Simulation summary

compound & symmetry & case & theory & mean atomic volume [Å³ per atom] & lab value \\
\hline
beta-Sn & - & - & DFT-PBEsol & 26.9 & volume 27.05 Å³/atom (diffraction) \\
ordered KI$_{0.5}$Br$_{0.5}$ & P4/mmm, no. 123 & - & PET-OMAD-S (machine-learned potential) & 39.3 & - \\
NiCoSi$_{2}$ & P4/mmm, no. 123 & - & vdW-DF & 11.7 & - \\
anti-CdI2-type Ta$_{2}$C & - & at p = 6 GPa & DFT (LDA) & 13.0 & Ta2C (P-3m1) at ambient pressure: volume 13.77 Å³/atom (293 K, diffraction) \\
3C-SiC & F$\bar{4}$3m, no. 216 & - & Tersoff (force field) & 9.8 & volume 10.35 Å³/atom (diffraction) \\
ScInN2 & P-4m2 & +1% biaxial strain in the (001) plane & rSCAN & 15.1 & - \\
CaSr2Bi2 & P-3m1 & - & DFT-PBEsol & 37.5 & - \\
wurtzite BP & - & - & GFN1-xTB (tight binding) & 12.0 & BP (F-43m): volume 11.68 Å³/atom (diffraction) \\
SrNa & Pm$\bar{3}$m, no. 221 & - & PBEsol+D3(BJ) & 41.3 & - \\
orthorhombic SiS$_{2}$ & - & uniaxial strain ε = +3.6% along [100] & DFT (LDA) & 22.7 & unstrained SiS2 (Ibam): volume 24.65 Å³/atom (diffraction) \\
KNa$_{2}$Sb & Fm$\bar{3}$m, no. 225 & - & PET-MAD-S 1.6 (machine-learned potential) & 28.4 & - \\
delafossite LaCuO$_{2}$ & R$\bar{3}$m, no. 166 & - & DFT (LDA) & 17.3 & volume 18.10 Å³/atom (diffraction) \\
YNiSb & F$\bar{4}$3m, no. 216 & at p = 1 GPa & PET-MAD-S 1.6 (machine-learned potential) & 20.9 & YNiSb (F-43m) at ambient pressure: volume 20.96 Å³/atom (diffraction) \\
hcp Lu & - & at p = 2 GPa & PET-MAD-S 1.6 (machine-learned potential) & 26.9 & Lu (P63/mmc) at ambient pressure: volume 29.69 Å³/atom (diffraction) \\
zinc-blende CdTe & F$\bar{4}$3m, no. 216 & uniaxial strain ε = +0.8% along [110] & Stillinger-Weber (force field) & 34.6 & unstrained CdTe (F-43m): volume 34.01 Å³/atom (diffraction) \\
zinc-blende AlP & F$\bar{4}$3m, no. 216 & - & PBE+D3 & 20.6 & - \\
pyrite-type RuSe$_{2}$ & - & - & DFT-PBEsol & 17.3 & volume 17.41 Å³/atom (diffraction) \\
HgF2 & Fm-3m & - & DFT-PBE & 14.9 & volume 14.17 Å³/atom (diffraction) \\
perovskite KZnF3 & Pm-3m & at 12 GPa & PET-MAD-S 1.6 (machine-learned potential) & 11.8 & KZnF3 (Pm-3m) at ambient pressure: volume 13.29 Å³/atom (diffraction) \\
KBrO$_{3}$ & R3m, no. 160 & - & DFT-PBEsol & 16.6 & volume 16.95 Å³/atom (diffraction) \\
Lu2VPO8 & I-4m2 & - & DFT (LDA) & 11.7 & - \\
zinc-blende InP & F$\bar{4}$3m, no. 216 & uniaxial strain ε = +1.2% along [110] & DFT-PBEsol & 25.5 & unstrained InP (F-43m): volume 25.27 Å³/atom (diffraction) \\
half-Heusler HfNiSi & - & at p = 4 GPa & DFT-PBEsol & 15.2 & - \\
B$_{8}$P$_{7}$N & P3m1, no. 156 & - & DFT-PBEsol & 10.8 & - \\